{"compound": "ilmenite-type lithium niobate", "space_group": "R-3, #148", "method": "WC", "volume [Å³ per atom]": 11.1, "measured": "volume 11.26 Å³/atom (diffraction)"}